Computed values

| Compound | Space group | Case | Method | Remark | Calculated lowest direct bandgap [eV] | experiment |
|---|---|---|---|---|---|---|
| Ag₂S₃ | Fdd2, orthorhombic | (100) facet, film thickness 9.0 Å | DFT (PBEsol) | - | 0.757 | - |
| palladium phosphide sulfide | P2₁3, cubic | (001) facet, film thickness 11.6 Å | hybrid DFT (HSE06) | - | 0.457 | bulk PdPS (Pbcn): band gap 1.4 eV (single crystal, 300 to 450 K, thermal gap, twice the activation energy, resistivity vs temperature) |
| YTlSSe | P6₃mc, hexagonal | (112̄0) facet, film thickness 4.0 Å | hybrid DFT (HSE06) | - | 3.371 | - |
| Sr₂MgBi₂ | Cmc2₁, orthorhombic | (110) facet, film thickness 18.8 Å | hybrid DFT (HSE06) | - | 0.823 | - |
| MgCdS₂ | Pmmn, orthorhombic | (010) facet, film thickness 13.2 Å | DFT (PBEsol) | - | 1.225 | - |
| HgZnS₂ | Cm, monoclinic | (010) facet, film thickness 9.8 Å | HISS | - | 2.611 | - |
| Ba₂HgAsSb | P2₁/m, monoclinic | - | DFT (PBEsol) | doubtful: the gap is so narrow that the bands may be crossed or inverted | 0.133 | - |
| SnSi₃C₂Ge₂ | Fmm2, orthorhombic | (110) facet, film thickness 9.8 Å | hybrid DFT (HSE06) | - | 0.478 | - |
| LaAt₃ | Cmcm, orthorhombic | - | DFT (LDA) | - | 1.487 | - |
| K5AuCl4 | C2/m | (110) surface, 12.6 Å film | HSE12s+SOC | - | 3.751 | - |
| ScSeS | C2/m | (001) surface, 20.2 Å film | DFT (PBEsol) | - | 0.925 | - |
| Pb₅SSe₃Te | Cm, monoclinic | (010) facet, film thickness 8.7 Å | HISS | - | 1.964 | - |
| PbSnSSe | Cm, monoclinic | - | HISS | - | 1.473 | - |
| magnesium sulfate | I4₁/amd, tetragonal | (100) facet, film thickness 9.9 Å | TASK | doubtful | 8.178 | - |
| lead(II) oxide | Pnma, orthorhombic | freestanding sheet, 4L | rev-vdW-DF2 | - | 1.888 | bulk PbO (P4/nmm): smallest direct gap 2.84 eV (300 K, optical absorption) |
| rhombohedral barium bismuthate | R3̄, rhombohedral | (112̄0) facet, film thickness 9.3 Å | DFT (PBEsol) | - | 0.993 | - |